DFT results

formula & space group & system & functional & remark & result & experiment \\
\hline
Al$_2$Rh$_3$Mo & P4/mmm & - & PBEsol & - & density of states within about 0.2 eV of the Fermi energy 0.385 states/eV per atom; Hill shear modulus 135.0 GPa; aggregate Young's modulus Y (VRH) 341.0 GPa; C11 438.0 GPa; C12 115.8 GPa; C13 174.6 GPa & - \\
AuCd-type PtMo & - & sheared by +2.4% between the [010] and [001] axes & PBEsol+SOC & - & density of states within about 0.2 eV of the Fermi energy 0.771 states/eV per atom; average band velocity magnitude at E$_F$ 3.463 10⁵ m/s & - \\
GaZnAu$_2$La & I-4m2 & - & PBEsol & - & density of states within about 0.2 eV of the Fermi energy 0.624 states/eV per atom; directionally averaged bare plasma frequency 5.223 eV; intraband plasma frequency ω$_p$ (E ∥ ab) 5.689 eV; c-axis unscreened plasma energy 4.138 eV; orientationally averaged ρλ figure of merit 11.09 10⁻¹⁶ Ω m²; basal-plane ρλ 9.174 10⁻¹⁶ Ω m² & - \\
SnCu$_2$Y & I4/mmm & in the YRh$_2$Sn lattice & r2SCAN+SOC & - & density of states within about 0.2 eV of the Fermi energy 0.320 states/eV per atom; average band velocity magnitude at E$_F$ 7.553 10⁵ m/s & - \\
hexagonal zirconium monophosphide & P6$_3$/mmc & - & SCAN & - & density of states within about 0.2 eV of the Fermi energy 0.291 states/eV per atom & - \\
Pb$_2$Se$_3$ & R-3m & - & LDA & - & density of states within about 0.2 eV of the Fermi energy 0.489 states/eV per atom & - \\
SrPb2Bi & P4/mmm & +0.8% biaxial strain in the (110) plane & HSE06 & doubtful & density of states within about 0.2 eV of the Fermi energy 0.506 states/eV per atom & - \\
Co$_4$YMg & F-43m & - & mBEEF & - & density of states within about 0.2 eV of the Fermi energy 1.024 states/eV per atom; near-E$_F$ spin polarization -75.01 %; highest spin magnetic moment among all atomic sites 1.473 μB & ordered moment 1 μB (for Co, spontaneous magnetization per Co atom) \\